Task: estimate the r2SCAN result for the (001) surface of InGaSnO5 (P2/m).
Answer: surface energy 1.1 J/m²

Q: What does r2SCAN give for HfCo3B2 (R-3m)?
A: The atomic volume is 10 A^3/atom.
In experiments on HfCo3B2 (P6/mmm), the volume is 10.27 Å³/atom (diffraction).